DFT results

Compound  Space group  Case  Theory  Remark  Theoretical bandgap energy [eV]  observed
Al3 As2 B3 Sb4  P3m1, no. 156  -  SG4  -  0.00  -
Hg1 Pb3 Se2 Te2  R3m, no. 160  -  hybrid DFT (HSE06)  -  0.97  -
O11 Sc2 Si4  P1̄, no. 2  +1.6% [100] uniaxial strain  DSH  -  8.44  -
Cd1 F6 Mg1 Tl2  P4/mmm, no. 123  pressure: 3 GPa  MS0  -  3.82  -
CaScPb6  P4/mmm  on the lattice of CaScIn6  vdW-DF-C09  -  0.00  -
Ru1 Si1 Zr1  P6̄2m, no. 189  +1.5% [112̄0] uniaxial strain  DFT (r2SCAN)  -  0.00  unstrained Ru1 Si1 Zr1 (Fe2P type, P-62m): band gap 0 eV (a metal, no gap)
alpha-cristobalite GeO₂  -  -  DD-RSH-CAM  -  8.27  GeO2 (amorphous): optical gap 5.63 eV
Cu1 Pd3 Pt2  P4/mmm, no. 123  -0.8% [100] uniaxial strain  DFT (r2SCAN)  -  0.00  -
Co5PtCu  I4mm  +0.75% shear strain between [110] and [001]  HSE12  -  0.00  -
C2 Ge5 Hf3 Si4  R3m, no. 160  -  DFT (PBEsol)  -  0.00  -
Cu3 O5 Sr2  Cmmm, no. 65  -1.6% [100] uniaxial strain  hybrid DFT (HSE06)  -  0.00  -
Cu1 Ni1 O3 Se1 Sr2  P4/nmm, no. 129  -  HSE03  -  0.00  -
2H-MoTe₂  -  -  r²SCAN+rVV10  -  0.87  band gap 0.96 eV (2H (alpha), 77 K, scanning tunneling spectroscopy)
F2 O2 Pd1  P1̄, no. 2  pressure: 2 GPa  DD-RSH-CAM  -  3.20  -
Ti3NiS6  R-3  +1.5% uniaxial strain along [1-100]  PBEsol+DMFT  -  0.00  unstrained Ni0.3333TiS2 (alloy): band gap 0 eV (a metal, no gap)
Mo2VS6  C2/m  -  hybrid DFT (HSE06)  -  0.00  -
Ga2TeS  R3m  -3% uniaxial strain along [1-100], other dimensions held  GW (G0W0 from r²SCAN)  -  1.58  -
Au5 Cr2 Si1  Pbam, no. 55  -  PBEsol+DMFT  not the ground state  0.00  -
In2Al5As6Sb  R3m  -  hybrid DFT (HSE06)  -  0.38  -
CsK2Ag3C6  C2/m  -  vdW-DF  -  2.73  -
Cd4 S1 Se4 Sn1  R3m, no. 160  -  hybrid DFT (HSE06)  -  0.00  -
Cd2Zn3Se3Te2  Cm  -  hybrid DFT (HSE06)  -  1.58  -
Y4N2STe2  C2/m  +1.6% uniaxial strain along [001]  hybrid DFT (HSE06)  -  1.59  -
Sn2Mg2SSe3  P3m1  on the lattice of Pb2Mg2SSe3  SCAN0  -  2.15  -